Simulation summary

formula & symmetry & system & method & remark & result & experiment \\
\hline
orthorhombic Al$_{2}$AsSb & Pmn2$_{1}$, orthorhombic & at 4.5 GPa & DFT-r2SCAN & - & atomic volume 24.5 Å³/atom & - \\
cubic MgPd$_{2}$Cu & Fm$\bar{3}$m, cubic & - & DFT (LDA) & - & elastic tensor component C$_{44}$ 96.21 GPa; ν$_{VRH}$ 0.335; v$_{L}$ (polycrystal) 5.062 km s⁻¹; v$_{t}$ (polycrystal) 2.522 km s⁻¹; θ$_{D}$ from elastic constants 353.1 K & - \\
tetragonal ScTiNi$_{4}$Al$_{2}$ & P4/mmm, tetragonal & - & BLYP & - & enthalpy of formation -0.66 eV per atom & - \\
Ruddlesden–Popper Sr$_{3}$Ti$_{2}$O$_{7}$ & I4/mmm, tetragonal & +0.75% shear strain between [100] and [001] & DFT-r2SCAN & - & ⟨d$_{NN}$⟩ 2.109 Å; minimum first-shell distance around O 1.947 Å; longest center-to-vertex distance in the O coordination polyhedron 1.985 Å & - \\
Lu3ScHf2C4 & C2 & - & DFT-PBEsol & - & near-Fermi-level density of states (DOS, window half-width ≈ 0.4 eV) 0.440 states/eV per atom; G$_{VRH}$ 94.15 GPa; E$_{VRH}$ 227.8 GPa; max. Γ phonon freq. (computed cell) 612.5 cm^-1; formation energy referenced to the Immm phases of Sc$_{2}$HfC$_{2}$ and Lu$_{2}$HfC$_{2}$ 4.632 meV/atom; ν$_{VRH}$ 0.210 & - \\
Ga4NAs3 & Pmm2 & on the lattice of Ga4NP3 & r2SCAN+SOC & - & near-Fermi-level density of states (DOS, window half-width ≈ 0.2 eV) 0.021 states/eV per atom & - \\
orthorhombic NaGaH$_{4}$ & Cmcm, orthorhombic & - & DD-RSH-CAM & - & calculated band gap 7.78 eV & - \\
BeTe & F-43m & - & DFT-PBEsol & - & atomic volume 22.1 Å³/atom & - \\
orthorhombic MgOsO$_{4}$ & Pnc2, orthorhombic & - & DFT-r2SCAN & - & near-Fermi-level density of states (DOS, window half-width ≈ 0.4 eV) 0.525 states/eV per atom & - \\
Mg6AlSn & P4/mmm & - & DFT-HSE06 & - & calculated band gap 0.00 eV & - \\
Sr3In & P4/mmm & - & DFT-PBEsol & - & elastic tensor component C$_{13}$ 14.57 GPa; elastic tensor component C$_{33}$ 21.77 GPa; elastic tensor component C$_{44}$ 13.79 GPa; intraband plasma frequency ω$_{p}$ (isotropic average) 3.111 eV; ω$_{p}$ (basal plane) 3.132 eV; ω$_{p}$ ∥ c 3.070 eV & - \\
trigonal Nb$_{5}$WC$_{3}$ & P3m1, trigonal & - & DFT-PBEsol & - & enthalpy of formation -0.49 eV per atom & - \\
elpasolite Cs$_{2}$KScCl$_{6}$ & - & - & DFT-r2SCAN & - & ⟨ε$_{∞}$⟩ 2.627; long-wavelength refractive index n$_{∞}$ averaged over polarisation directions 1.621; n$_{e}$ − n$_{o}$ 0.000 & - \\
hexagonal V$_{3}$Cu$_{4}$ & P6/mmm, hexagonal & - & DFT-PBEsol & - & elastic tensor component C$_{33}$ 313.5 GPa; elastic tensor component C$_{44}$ 14.74 GPa; ν$_{VRH}$ 0.391 & - \\
CaAgSi3 & I4mm & - & DFT-r2SCAN & - & calculated band gap 0.00 eV & - \\
Sc3TiGa2Co6 & Immm & - & DFT-r2SCAN & doubtful: the cells may be in different spin or electronic states, so their differences needn't come from the stated change & near-Fermi-level density of states (DOS, window half-width ≈ 0.4 eV) 0.547 states/eV per atom; max. Γ phonon freq. (computed cell) 344.8 cm^-1; formation energy referenced to the Fm$\bar{3}$m phases of ScTiCo$_{2}$ and ScGaCo$_{2}$ 41.74 meV/atom & - \\
Be2Sn2P3Bi & C2 & - & PET-MAD-S 1.6 (machine-learned potential) & - & lowest Γ-point phonon frequency excluding acoustic modes (imaginary reported as negative) 83.99 cm^-1 & - \\
tetragonal W$_{4}$GeSi$_{7}$ & P4mm, tetragonal & - & MACE-MPA-0 (machine-learned potential) & - & G$_{VRH}$ 191.6 GPa; E$_{VRH}$ 472.3 GPa; elastic tensor component C$_{11}$ 596.0 GPa; elastic tensor component C$_{12}$ 117.2 GPa; elastic tensor component C$_{13}$ 151.9 GPa; elastic tensor component C$_{33}$ 618.5 GPa & - \\
BN & F-43m & +2.4% uniaxial strain along [001] & DFT-r2SCAN & without LO-TO splitting & highest Γ-point phonon frequency 1028 cm^-1 & unstrained BN (zinc blende (cubic), F-43m): highest zone-centre phonon = 1056 cm⁻¹ (Raman scattering) \\
ZrTiN2 & Pmmn & - & HISS+SOC & - & calculated band gap 0.00 eV & - \\
antiperovskite Sc3InN & Pm-3m & - & DFT-r2SCAN & - & atomic volume 17.7 Å³/atom & volume = 17.60 Å³/atom (diffraction) \\
monoclinic In$_{2}$TaNbO$_{8}$ & P2, monoclinic & +1.5% biaxial strain in the (010) plane, other dimensions held & DFT-PBEsol & - & lowest Γ-point phonon frequency excluding acoustic modes (imaginary reported as negative) 105.6 cm^-1; ⟨ε$_{∞}$⟩ 5.214; long-wavelength refractive index n$_{∞}$ averaged over polarisation directions 2.283 & - \\
monoclinic K$_{2}$HgBrCl$_{3}$ & Cm, monoclinic & - & DD-r2SCANH & - & calculated band gap 5.10 eV & - \\
monoclinic BeCu$_{2}$GeSe$_{2}$S$_{2}$ & C2, monoclinic & - & DFT-r2SCAN & - & atomic volume 18.6 Å³/atom & - \\